{"compound": "ZnCd2Hg3S3Te3", "space_group": "Cm", "system": "-0.5% biaxial strain in the (001) plane", "method": "r²SCAN", "lattice constant a [Å]": 7.532, "lattice constant b [Å]": 13.06, "lattice constant c [Å]": 7.534, "density [g/cm³]": 6.513, "mean distance to the nearest neighbour [Å]": 2.537, "shortest distance from Te to its first shell of neighbours [Å]": 2.610}
{"compound": "CdTe2Zn", "space_group": "P-4m2, No. 115", "system": "under biaxial strain of -3% in the (001) plane", "method": "PW91", "hole mass (harmonic mean over directions) [m_e]": 0.151, "energy relative to the unstrained cell [meV/atom]": 9.546, "mean in-plane stress, positive in tension [GPa]": -1.605}
{"compound": "MgCu2ZnO4", "space_group": "Pmmm", "method": "GGA-PBE", "energy of formation [eV/atom]": -1.24}
{"compound": "C4Ge3Si6Sn", "space_group": "R3m, No. 160", "method": "GFN1-xTB (tight binding)", "remark": "doubtful: it relaxed to a cell whose proportions differ from the given one's by over 8%", "density of states within about 0.4 eV of the Fermi level [states/eV per atom]": 0.164}
{"compound": "Ge2NiPd", "space_group": "Pmc2_1, No. 26", "system": "biaxially strained by -4.5% in the (001) plane, cell otherwise fixed", "method": "r²SCAN", "density of states within about 0.2 eV of the Fermi level [states/eV per atom]": 0.266, "energy relative to the unstrained cell [meV/atom]": 65.67, "mean in-plane stress, positive in tension [GPa]": -17.46}
{"compound": "wurtzite GaN", "space_group": "P63mc", "system": "on the lattice of AlN", "method": "LAK", "theoretical band gap [eV]": 3.35, "lab value": "unstrained GaN (P63mc): band gap 3.39 eV (300 K)"}
{"compound": "MoS4W", "space_group": "P-6m2, No. 187", "system": "under biaxial strain of +1% in the (0001) plane", "method": "GGA-PBEsol", "theoretical smallest direct gap [eV]": 1.439, "lab value": "unstrained Mo0.5W0.5S2 (alloy, 2H, P63/mmc): smallest direct gap 1.94 eV (80 K, reflectance spectroscopy)"}
{"compound": "AuScSn", "space_group": "F-43m, No. 216", "system": "cell parameters taken from LuAuSn", "method": "GGA-PBEsol", "shear modulus (Hill average) [GPa]": 39.29, "Young's modulus (Hill average) [GPa]": 99.21, "elastic constant C11 [GPa]": 108.6, "elastic constant C12 [GPa]": 50.10, "elastic constant C44 [GPa]": 47.90, "Poisson's ratio (Hill average)": 0.262}